Simulation summary

1. columbite-type magnesium metaniobate: revPBE+D3 cell volume per atom 11.4 Å³ per atom [experiment: volume = 11.31 Å³/atom (diffraction)]
2. Tl$_{2}$Cu$_{2}$SnS$_{4}$ (thallium copper tin sulfide) in Ibam: LAK cell length a 5.444 Å, unit-cell edge length b 11.737 Å, unit-cell parameter c 13.926 Å [experiment: a = 5.379, b = 11.268, c = 13.413 Å (175 K, diffraction, on the paper's own axes)]
3. Hf2SnC MAX phase in P63/mmc: r²SCAN0 cell volume per atom 17.2 Å³ per atom
4. PdH in Fm-3m: r²SCAN+D3 shear modulus (isotropic average) 43.2 GPa, orientation-averaged Young's modulus 121 GPa, ν (polycrystalline) 0.397, c$_{11}$ 226 GPa, c$_{12}$ 182 GPa, c$_{13}$ 182 GPa
5. Ba$_{4}$Ru$_{3}$O$_{10}$ (barium ruthenium oxide) in Cmce: r²SCAN0 formation energy -2.21 eV atom⁻¹
6. RbAuI3 in C2/m: vdW-DF-cx cell length a 13.514 Å, unit-cell edge length b 7.964 Å, unit-cell parameter c 8.410 Å, angle β between lattice vectors a and c 119.74 degrees [experiment: a = 13.447, b = 7.873, c = 8.767 Å (single crystal, 200 K, single-crystal X-ray diffraction, on the paper's own axes)]
7. Zr$_{5}$Ge$_{3}$ (zirconium germanide) in P6$_{3}$/mcm: DFT-HSE06 cell length a 8.064 Å, unit-cell parameter c 5.582 Å [experiment: a = 7.99, c = 5.59 Å (D8_8)]
8. InSb (indium monoantimonide): r²SCAN+D4 bulk modulus B 45 GPa [experiment: bulk modulus = 47.4 GPa (zincblende)]
9. columbite cobalt(II) niobate: B3LYP formation energy -2.66 eV atom⁻¹
10. CsTmZnTe$_{3}$ (cesium thulium zinc telluride) in Cmcm: HSE06+D3 (remark: 4f levels left out) calculated electronic band gap 1.96 eV
11. CdI2-type stannic selenide: LAK cell volume per atom 28.4 Å³ per atom [experiment: volume = 25.73 Å³/atom (diffraction)]
12. AuCu3-type LaPd$_{3}$: DFT-PBEsol cell volume per atom 17.9 Å³ per atom [experiment: volume = 18.98 Å³/atom (diffraction)]
13. enargite-type copper(I) tetrathiophosphate: vdW-DF2 cell volume per atom 19.4 Å³ per atom [experiment: volume = 17.52 Å³/atom (diffraction)]
14. diamond-cubic Ge in Fd-3m: LAK TO(Γ) frequency 298 cm⁻¹, LO phonon frequency at Γ 298 cm⁻¹ [experiment: zone-centre TO phonon = 37.7 meV (diamond, zone-centre optic phonon, LO and TO degenerate), zone-centre LO phonon = 37 meV (p-type)]
15. MoSi2-type OsAl$_{2}$: DFT (LDA) formation energy -0.56 eV atom⁻¹
16. intermetallic PtHg$_{2}$ in P4/mmm: RPBE cell volume per atom 24.0 Å³ per atom [experiment: volume = 21.33 Å³/atom (diffraction)]